First-principles data

hexagonal Cu2Na2SeTe in P-6m2, #187; DFT (PBEsol); bulk modulus: 39 GPa
triclinic CdAuCuGeS3Te in P1, #1, 2 GPa; MACE-MPA-0 (machine-learned potential); lowest optical phonon at the zone centre (negative if imaginary): 23.04 cm⁻¹
cubic ZrBa2GeO6 in Fm-3m, #225; DFT (r2SCAN); volume: 13 Å³ per atom
rhombohedral ordered Ga0.5Al0.5N in R-3m, #166, sheared by +4.5% between the [0001] and [1-100] axes; DFT-LDA; computed smallest direct gap: 2.323 eV
rhombohedral NiRh3Mg4 in R-3m, #166; HSEsol; density of states within about 0.2 eV of the Fermi level: 0.351 states/eV per atom
trigonal Ga3P2As in P3m1, #156, (0001) in-plane biaxial strain of -3%; PBEsol+D3(BJ); computed band gap: 0.9 eV
1T-VS2 in P-3m1, +1.2% uniaxial strain along [11-20]; DFT-LDA (remark: doubtful); volume: 16 Å³ per atom
rhombohedral Ni4W in R-3m, #166; PET-OMat-S (machine-learned potential) (remark: without LO-TO splitting); highest zone-center phonon: 280 cm⁻¹
Ba4SrAu2S2O6 in C2/m; DFT (r2SCAN); density: 6.391 g/cm³; mean distance to the nearest neighbour: 2.255 Å; lattice constant a: 10.19 Å; lattice constant b: 10.13 Å; lattice constant c: 7.557 Å; β of the conventional cell: 127.4 °
tetragonal Al2AgZr in P4/mmm, #123; SCAN+rVV10; formation energy: -0.4 eV per atom
ZnSbAs2 in Cm, on the lattice of SnSbAs2; hybrid DFT (HSE06) (remark: doubtful: a control may not isolate what it is meant to, or may not be quite as described); density of states within about 0.2 eV of the Fermi level: 0.317 states/eV per atom; mean Fermi velocity: 6.842 10⁵ m/s
RuRh2Al3 in P4/mmm; PET-OMat-S (machine-learned potential); shear modulus (Hill average): 110.6 GPa; Young's modulus (Hill average): 278.1 GPa; elastic constant C11: 340.7 GPa; elastic constant C12: 113.1 GPa; elastic constant C13: 117.9 GPa; elastic constant C33: 343.9 GPa
cubic Cd3BeS4 in P-43m, #215, (001) in-plane biaxial strain of +0.5%; DFT (PBEsol); volume: 22 Å³ per atom
orthorhombic Bi2Mn in Pnnm, #58; PET-OMat-S (machine-learned potential) (remark: not the ground state; without LO-TO splitting); highest zone-center phonon: 201 cm⁻¹
cubic boron monophosphide, sheared by +1.5% between the [110] and [001] axes; AM05 (remark: without LO-TO splitting); highest zone-center phonon: 835 cm⁻¹; vs measured: unstrained BP (zinc blende, F-43m): highest zone-centre phonon = 794 cm⁻¹ (300 K, Raman scattering)
trigonal Sr2SeH2 in P-3m1, #164; hybrid DFT (HSE06); volume: 23 Å³ per atom